In experiments on Gd2O3 (C2/m), the optical gap is 5.1 eV (roughly, at an unstated temperature, by electron energy-loss spectroscopy, on a thinned polycrystal).
Q: What does DFT-r2SCAN give for a Sc atom occupying a Gd lattice site (Sc_{Gd}) (site 1 of 3) in monoclinic gadolinium(III) oxide (Sc doping level: 8.33%)?
A: The theoretical widest gap near the Fermi level is 3.946 eV and the theoretical gap between filled and empty levels is 3.946 eV.

Q: What does DFT-r2SCAN give for a neutral O self-interstitial (O_{i}) in NiMnCa3O6 (R-3c) (calculated in a cell of 44 atoms) (remark: not the ground state)?
A: The net spin moment of the cell is 20 μB and the largest spin moment on one atom is 2.564 μB.

Task: estimate the DFT-HSE06 result for Al2In5P5Sb2 (R3m) (remark: doubtful: it includes the strain energy of another functional's geometry).
Answer: energy of formation -0.31 eV per atom

Q: What does DFT-r2SCAN give for CaPdIn4 (Cmcm)?
A: The density of states within about 0.4 eV of the Fermi level is 0.342 states/eV per atom.

Task: estimate the DFT (LDA) result for neutral antisite As on the Ga sublattice (As_{Ga}) (site 4 of 4) in Ga4InNAs4 (Cm) (pure-element reservoirs, 30-atom supercell) (remark: doubtful: it includes the strain energy of another functional's geometry).
Answer: defect formation energy 2.36 eV

Task: estimate the HISS result for a 2D form of ordered In0.5Ga0.5Te (P-3m1) (2-layer).
Answer: theoretical smallest direct gap 1.946 eV

Task: estimate the DFT-HSE06 result for a Ta atom occupying a Nb lattice site (Ta_{Nb}) in AlCoNb (I4mm) (substituted fraction x = 1/9) (remark: doubtful).
Answer: substitution energy 0.08 eV

Task: estimate the DFT-PBEsol result for the (1 0 0) face of antiperovskite Sr3GeO (Pnma) (7.1-Å-thick slab).
Answer: surface energy 0.59 J/m²

Task: estimate the r²SCAN+D3(BJ) result for the (1 1 0) face of VTiO4 (I41md) (11.4-Å-thick slab).
Answer: net moment 0.17 μB per atom

Task: estimate the DFT-PBEsol result for a Nb atom occupying a Ta lattice site (Nb_{Ta}) in Pt2MnTa (P4/mmm) (substituted fraction x = 1/8).
Answer: net spin moment of the cell 15.36 μB and largest spin moment on one atom 2.423 μB

Task: estimate the DFT-PBEsol result for AlLu2LaO6 (Pmn21).
Answer: lowest optical phonon at the zone centre (negative if imaginary) -56.61 cm⁻¹

Q: What does DFT-HSE06 give for AuKC2 (P42/mmc)?
A: The theoretical band gap is 3.14 eV.

Q: What does DFT-r2SCAN give for the (0 0 1) face of AgAu (Imma) (16.2-Å-thick slab)?
A: The work function is 4.61 eV.

Task: estimate the DFT-PBEsol result for a thin (001)-oriented layer of MnYGe (with a thickness of about 14 Å, orientation given in the ordered crystal's own axes).
Answer: lattice constant a 3.924 Å, mean distance to the nearest neighbour 2.613 Å and height between the outermost atoms 11.69 Å

Task: estimate the vdW-DF3-opt2 result for a neutral Nb vacancy (V_{Nb}) in NbTa2Sb (P42/mmc) (pure-element reservoirs, 32-atom supercell) (remark: doubtful: it includes the strain energy of another functional's geometry).
Answer: defect formation energy 2.67 eV

Task: estimate the HISS+SOC result for a 2D form of Li2SeI6 (R-3) (1-layer-thick film).
Answer: ionization potential 7.00 eV